Within r2SCAN, Ca₂Sc₄SiS₅ (P2/m) is found to have a magnetization M of 0.00 μB/atom. Within DD-r2SCANH, VOF₃ (P4̄2₁m) is found to have a DD-r2SCANH minimum direct gap minus fundamental gap of 0.00 eV. The (310) facet of Y₂PtO₅ (C2/m) was studied in PBEsol (remark: may be polar), where its surface energy γ equals 1.32 J/m². TmAuTe2 (C2/m) was studied in r2SCAN+rVV10, where its mean atomic volume equals 29.1 A^3/atom. Within revTPSS, FeAl (P2₁3) is found to have a maximum local magnetic moment of 1.97 Bohr magnetons, a μ_0M_s of 0.86 T, a magnitude of the spin polarisation P at the Fermi energy of 38 % and an energy of the lowest non-ferromagnetic order relative to the ferromagnetic state of 37 meV per magnetic atom. Experimentally, FeAl (Pm-3m) has an ordered moment of 0 μB (for Fe). NaLiCu2Sn4Te4Se2 (P3m1) was studied in HSE06, where its formation energy from the elements equals -0.47 eV/atom. Within r2SCAN, Ba7PbBe4Ti7O26 (Cm) is found to have a mean atomic volume of 12.3 A^3/atom. Within r2SCAN, Ti₂TaN₃ (Immm) is found to have a magnetization M of 0.00 μB/atom. Within LDA, Sc₆CoTe₂ (P6̄2m) is found to have a formation energy from the elements of -0.75 eV/atom. HfTi₂O₆ (Pbcn) (temperature: 300) was studied in r2SCAN, where its c-axis κ_lat at 300 K from first-principles Boltzmann transport (r²SCAN) equals 2.85 W/m-K. The (103) facet of Fe₃Ni₂Cu₃ (P4/mmm) was studied in r2SCAN, where its surface energy γ equals 2.13 J/m². Within HSE06, SrS₂O₆ (R3̄) is found to have a computed bandgap energy of 6.89 eV. Within r2SCAN+rVV10, Ba₃LaZr₂Ti₂N₈ (P4mm) is found to have a crystallographic density Dx of 5.99 g/cm³, a formation energy with respect to competing phases of 71 meV atom⁻¹, an E_coh of 6.03 eV/atom and a total density of states (TDOS) at EF of 0.24 per eV per atom. Within PBE0, CaFe2O4-type CaGa₂O₄ is found to have a magnetization M of 0.00 μB/atom. Within r2SCAN, ordered Zr₀.₇₅Ti₀.₂₅N (P3̄m1) is found to have a formation energy from the elements of -1.91 eV/atom. Within r2SCAN+U, NiCo2(AsO4)2 (Cmce) is found to have a maximum local magnetic moment of 2.59 Bohr magnetons, a μ_0M_s of 0.00 T and an energy of the lowest non-ferromagnetic order relative to the ferromagnetic state of -5 meV per magnetic atom. The (112) facet of ordered Mg₀.₅Zn₀.₅S (P4̄m2) was studied in r2SCAN, where its surface energy γ equals 0.60 J/m². Within HSE06, Gd₂Y₂HO₄TeF (I4̄m2) is found to have a magnetization M of 0.00 μB/atom. HfZrN2 (R-3m) (compare: structure) was studied in LDA, where its DFT-LDA atomic volume equals 11.37 A^3/atom and its energy of formation ΔEf (DFT-LDA) equals -2.132 eV/atom. Within r2SCAN, Hf2CO2 (P-3m1) is found to have a mean atomic volume of 11.7 A^3/atom. pyrite FeS2 (Pa-3) was studied in DD-r2SCANH, where its DD-r2SCANH minimum direct gap minus fundamental gap equals 0.06 eV. Within r2SCAN, the (101̄) facet of Cs₂Ag (P2₁/m) is found to have a surface energy γ of 0.08 J/m². Within r2SCAN+rVV10, HgPbSb (P6̄m2) is found to have a computed bandgap energy of 0.00 eV. Within HSE06+D3, GaS (P2/m) is found to have a magnetization M of 0.00 μB/atom. Within r2SCAN+rVV10, ordered CuAlTe₁.₅Se₀.₅ (Fmm2) is found to have a mean atomic volume of 25.5 A^3/atom. Within r2SCAN, with independent particles, W₂CuGaAl₄ (Pmm2) is found to have an optical constant k of the film at 365 nm of 2.70 and a film RI at 365 nm of 3.98. InGaSiSe2 (P3m1) was studied in r2SCAN+rVV10, where its crystallographic density Dx equals 4.83 g/cm³, its formation energy with respect to competing phases equals 16 meV atom⁻¹ and its E_coh equals 3.70 eV/atom. CuBe₄O₅ (C2) was studied in r2SCAN+U, where its bulk modulus B0 equals 204 GPa. Within HSE06+D3, Sc2SiI2 (R-3m) is found to have a mean atomic volume of 26.4 A^3/atom. Within HSE06, double perovskite Sr₂CaWO₆ (P2₁/c) is found to have a computed bandgap energy of 4.70 eV. In the lab, Sr2CaWO6 (P21/c) shows a band gap of 3.51 eV (double perovskite, powder, optical gap quoted from earlier work). Within r2SCAN, NaAg₇Ta₈O₂₄ (Pm) is found to have a mean atomic volume of 12.1 A^3/atom. Rb₄CuCdSnSb (Pmma) was studied in r2SCAN, where its bulk modulus B0 equals 15 GPa.